DFT results

## In3Al5N8 (Pm), on the lattice of Ga3Al5N8
HSE06 results
calculated Eg: 3.47 eV

## cubic SrTiO3 (Pm-3m)
PBE results
effective mass of electrons: 0.58 mₑ
experiment: electron mass = 1.8 mₑ (roughly, a density-of-states mass, at light doping, below 9 K, from the electronic specific heat, on Nb-doped single crystals)

## ordered Sn₀.₅₆₂₅Si₀.₄₃₇₅ (Cmm2)
PBEsol results
d_max from Sn to its first coordination shell: 2.775 Å

## β-lutetium pyrosilicate
PBE+D3(BJ) results
calculated Eg: 4.90 eV
experiment: optical gap = 7.15 eV (10 K, exciton peak in synchrotron VUV luminescence excitation)

## BiSe3 (P4/mmm)
PBE results
mean atomic volume: 27.3 A^3/atom

## W4SSe6Te (Cm)
PET-OMat-S+D3(BJ) (machine-learned potential) results
mean atomic volume: 20.3 A^3/atom

## Mg₃CdZn₂O₆ (Cm), +2% biaxial strain in the (001) plane
PBE results
d_max from O to its first coordination shell: 2.222 Å
perpendicular strain ε⊥ along the (001) normal: -2.233 %

## CdZnGe₂O₆ (R3), on the lattice of CdZnHf2O6
PBEsol results
remark: doubtful: the cells may differ in a second way, such as a distortion that only some of them made, so their differences needn't come from the stated change
softest optical mode frequency at q = 0 (negative if unstable): 72.78 cm-1

## Al₃P₂As (Cm)
optB86b-vdW results
directionally averaged hole effective mass (harmonic mean): 0.315 mₑ

## K₃PtO₂ (P4₂/mnm)
MACE-MPA-0 (machine-learned potential) results
C44: 0.89 GPa

## CrNbCN (R3m)
PBEsol results
remark: doubtful
largest local spin magnetic moment μ_spin: 1.649 μ_B

## BaSrZr₂O₆ (P4/mmm)
PBEsol results
ρ: 5.815 g cm⁻³
avg. NN distance rNN: 2.243 Å
a: 4.158 Å
cell parameter along the c axis: 8.315 Å
shortest interatomic distance involving Zr: 2.055 Å

## Cd3ZnTe2Se2 (Amm2), -3.6% uniaxial strain along [001], other dimensions held
GLLB-SC results
effective mass of electrons: 0.10 mₑ

## Bi₂Se (P3̄m1), +0.5% biaxial strain in the (0001) plane
GFN1-xTB (tight binding) results
remark: doubtful: it relaxed to a cell whose proportions differ from the given one's by over 8%
mean atomic volume: 28.5 A^3/atom

## Pb₄Nb₂O₉ (P3̄m1)
PBE results
effective mass of electrons: 0.68 mₑ

## Zr₂HfC₃ (I4/mmm), on the lattice of Zr2TaC3
PBE results
calculated Eg: 0.00 eV

## WMoS₂Se₂ (P3m1), -2% uniaxial strain along [11-20]
PET-OMat-S+D3(BJ) (machine-learned potential) results
mean atomic volume: 18.4 A^3/atom

## TlGaPAs (P3m1), +1% uniaxial strain along [0001]
PBEsol results
a: 4.086 Å
cell parameter along the c axis: 6.903 Å
ρ: 6.324 g cm⁻³
avg. NN distance rNN: 2.497 Å
min. P–1NN distance: 2.460 Å
d_max from P to its first coordination shell: 2.603 Å

## Li2Fe2PAs (P4mm), -2.25% uniaxial strain along [001], other dimensions held
PBEsol results
electronic DOS in a window of about ±0.2 eV centered on the Fermi energy: 0.564 states/eV per atom

## YGaN₂ (Pmc2₁), on the lattice of InGaN2
PBEsol results
calculated Eg: 1.66 eV

## BiIn2GaO6 (R3)
PBEsol results
calculated minimum direct band gap: 2.340 eV

## CoCu₂Sn (P4/mmm)
revTPSS results
magnetic moment per atom: 0.12 Bohr magnetons per atom

## Tl₃NiF₆ (Fm3̄m)
r2SCAN results
largest local spin magnetic moment μ_spin: 1.610 μ_B

## CdSn₂ZnO₄ (Imm2)
LDA results
mean atomic volume: 16.0 A^3/atom

## MoPtS₄ (P2/m)
PBE results
electronic DOS in a window of about ±0.2 eV centered on the Fermi energy: 0.557 states/eV per atom

## beta-yttrium disilicate, +1.5% uniaxial strain along [010], other dimensions held
MACE-MPA-0 (machine-learned potential) results
softest optical mode frequency at q = 0 (negative if unstable): 112.7 cm-1

## YScTaNbO₈ (P2)
HSE06 results
calculated Eg: 5.31 eV

## Bi₂PCl₂I, two-dimensional (2D) nanosheet
r2SCAN results
CBM depth below vacuum: 3.73 eV

## MoVSe₄ (P6̄m2)
rev-vdW-DF2 results
ρ: 6.319 g cm⁻³
avg. NN distance rNN: 2.516 Å
a: 3.311 Å
cell parameter along the c axis: 12.81 Å
avg. NN distance at the Se site (3 neighbors): 2.516 Å

## MgCAg3 (Pm-3m)
RPBE results
electronic DOS in a window of about ±0.2 eV centered on the Fermi energy: 0.201 states/eV per atom

## W2CoB2 (Immm), +1% uniaxial strain along [100]
PBEsol results
a: 3.195 Å
b-axis length: 4.515 Å
cell parameter along the c axis: 7.027 Å
ρ: 14.68 g cm⁻³
avg. NN distance rNN: 2.098 Å
min. B–1NN distance: 1.878 Å
experiment: W2CoB2 (Immm): a = 3.177 Å (quoted experimental cell, on the paper's own axes)

## InGa₅P₆ (Cm)
GFN1-xTB (tight binding) results
softest optical mode frequency at q = 0 (negative if unstable): 52.37 cm-1